Simulation summary

compound; space group; case; method; remark; calculated minimum direct energy gap [eV]; measured
(0001) phenacite-type germanium(IV) nitride surface; -; 7.8 Å slab; PBE0@PBE; -; 2.506; -
LaSi2NbO8; I-4m2; -; r²SCAN; -; 2.798; -
α-magnesium dichloride; -; 2D sheet, thickness of 2 layers; HSE06@PBE; -; 7.337; bulk MgCl2 (R-3m): band gap = 9.2 eV
(11-20) Al3PAs2 surface; P3m1; 6.0 Å slab; PBE+D3; -; 0.410; -
AlSb (aluminum antimonide); F-43m; (110) surface, 4.4 Å slab; GGA-PBE; -; 1.580; bulk AlSb (zincblende, F-43m): smallest direct gap = 2.3 eV (0 K, at zone centre)
MgCdZn2O4; Amm2; (010) surface, 8.0 Å film; HSEsol; -; 0.646; -
(100) monoclinic aluminium niobate surface; C2/m; 5.8 Å slab; HSE06@PBE; -; 5.842; -
SiO2 (silicon dioxide); Pna2_1; (010) surface, 7.1 Å slab; HSE06@PBE; -; 5.531; bulk SiO2 (P42/mnm): optical gap = 8.75 eV (single crystal, 290 K, optical absorption threshold)
(11-20) ordered ZnS0.5Se0.5 surface; R3m; 3.9 Å slab; GGA-PBEsol; -; 2.645; -
(11-20) ordered Sn0.5Ge0.5S0.5Te0.5 surface; R3m; 6.2 Å slab; HSE; -; 0.789; -
BaSnF4 (barium tetrafluorostannate); P4/nmm; -; HSE; doubtful: the step to a band edge, which was taken from another method's bands, may not hold here; 4.550; -
(100) ordered In0.2Ga0.8As surface; I-4; 9.1 Å slab; HSE; -; 1.451; "In0.2Ga0.8As (alloy, F-43m): band gap = 1.13 eV (film, 300 K, direct; epitaxial single crystal on (100) GaAs, n = 1e17-1e18 cm-3, electroreflectance)"
(001) SnGe2O6 surface; C2/c; 5.3 Å slab; HSE06@PBE; -; 3.085; -
Sn3S2Se4; C2/m; 2D sheet, thickness of 2 layers; HSE06@PBE; -; 1.304; -
(110) zinc-blende tin carbide surface; -; H-terminated 8.9 Å slab; PBE0@PBE; -; 3.249; -
(11-20) CuPt-ordered In0.5Al0.5P surface; R3m; 6.0 Å slab; HSE06@PBE; -; 1.252; In0.5Al0.5P (alloy, F-43m): smallest direct gap = 2.69 eV (film, 5 K)
Sb2Se3 (antimony(III) selenide); Pnma; -; r2SCAN0; -; 1.977; smallest direct gap = 1.22 eV
BiAgAsCl; R3m; 2D sheet, layer count 1; HSE06@PBE; -; 1.478; -
ZnP2O6 (zinc metaphosphate); C2/c; (001) surface, 9.5 Å slab; PBE0@PBE; -; 5.178; -
Sb2Te3 (antimony tritelluride); R-3m; 2D sheet, layer count 1; HSE; -; 1.233; -
(100) ZnSrPF surface; P4/nmm; 4.0 Å slab; PBE0@PBE; -; 2.814; -
2H-CuInO2; P63/mmc; -; PBE+D4; -; 0.800; -
(100) GeSi5 surface; I-4m2; H-terminated 5.9 Å slab; BLYP; -; 1.676; -
(11-20) YKS2 surface; R-3m; 10.1 Å slab; revPBE; -; 2.108; -
(11-20) Ca3S2Se surface; P-6m2; 10.0 Å slab; HSE06@PBE; -; 3.018; -
BiSbSe2Te; R3m; 2D sheet, thickness of 2 layers; LDA; -; 0.375; bulk BiSbSe2Te (tetradymite solid solution, R-3m): band gap = 0.3 eV (77 K, scanning tunneling spectroscopy)
CsBiF6; R-3; -; GGA-PBE; -; 3.073; -
MoSSe; Imm2; 2D sheet, layer count 1; SCAN; -; 1.716; -
ordered Ga0.2Al0.8As0.2Sb0.8; P1; -; r²SCAN; -; 1.172; -
SrNaP; P-62m; -; GGA-PBEsol; -; 1.147; -
Al2PAs; Pmn21; (100) surface, 3.9 Å film; LDA; -; 2.013; -
Mo2S3Se; Cm; -; HSE06@PBE; -; 1.965; -